PBE0 run on zincblende SiGe, +3.6% shear deformation between [110] and [001] finished: theoretical band-gap energy = 1.6 eV; vs observed: Si0.5Ge0.5 (alloy, amorphous): optical gap 1.45 eV (film, hydrogenated a-Si,Ge:H, about 50 at.% Ge, glow discharge, Tauc plot)
LDA run on Ru2B3 (P63/mmc) finished: electronic density of states near the Fermi level (within about 0.2 eV) = 0.196 states/eV per atom
PBEsol run on GaAl2B2N5 (Cm), -1% uniaxial strain along [001] finished: m_e* = 0.45 m_0
MACE-MPA-0 (machine-learned potential) run on TiO₂ (No. 227) finished: mean atomic volume = 25 Å³/atom; vs observed: TiO2 (P42/mnm): volume 10.39 Å³/atom (300 K, diffraction)
GFN1-xTB (tight binding) run on CSi₃ (No. 115), +6.75% shear deformation between [100] and [001] finished: DOS at the Fermi level = 0.095 states/eV per atom, strain energy = 20.45 meV atom⁻¹, shear component of the stress tensor = 6.019 GPa
PBEsol run on SnTiO₂S (No. 25), at 5 GPa finished: mean atomic volume = 14 Å³/atom
LDA run on rhombohedral LaAlO₃ (No. 167) (remark: doubtful: it includes the strain energy of another functional's geometry) finished: ΔE_f = -3.7 eV atom⁻¹; vs observed: formation enthalpy -3588 kJ/mol for La2Al2O6 (298 K)
PET-OMat-S (machine-learned potential) run on WAg (No. 166) finished: total-energy difference E − E_Cmmm = -43.27 meV atom⁻¹
PBE0@PBE run on AgLiTaNbO₆ (No. 146), -1% uniaxial deformation along [0001] finished: theoretical band-gap energy = 5.0 eV
LDA run on LuB₄ (No. 127), same cell size and shape as YB₄ finished: electronic density of states near the Fermi level (within about 0.4 eV) = 0.106 states/eV per atom
SevenNet-l3i5+D3(BJ) (machine-learned potential) run on CaSnO₂ (No. 99) (remark: doubtful: the cell is unstable against strain in DFT) finished: elastic stiffness constant C11 = 49.34 GPa, elastic stiffness constant C12 = 63.70 GPa, elastic stiffness constant C13 = 19.98 GPa, elastic stiffness constant C33 = 33.67 GPa, elastic stiffness constant C44 = 5.25 GPa
revPBE run on TiPtSi (F-43m) finished: theoretical band-gap energy = 0.9 eV
GFN1-xTB (tight binding) run on fluorite-type CoSi₂, +2.4% uniaxial deformation along [111] finished: strain energy = 3.306 meV atom⁻¹, uniaxial stress (tension positive) = 3.095 GPa
PBEsol run on GaAl₃As₃P (No. 160) finished: K_0 = 75 GPa
PW91 run on RbPbBr₃ (No. 221), at 2 GPa finished: Hill shear modulus = 9.04 GPa, polycrystalline Young's modulus (Hill) = 24.52 GPa, elastic stiffness constant C11 = 65.94 GPa, elastic stiffness constant C12 = 9.58 GPa, elastic stiffness constant C44 = 3.17 GPa
AM05 run on HfZrO₄ (No. 59), +1% uniaxial deformation along [100] finished: theoretical lowest direct bandgap = 4.104 eV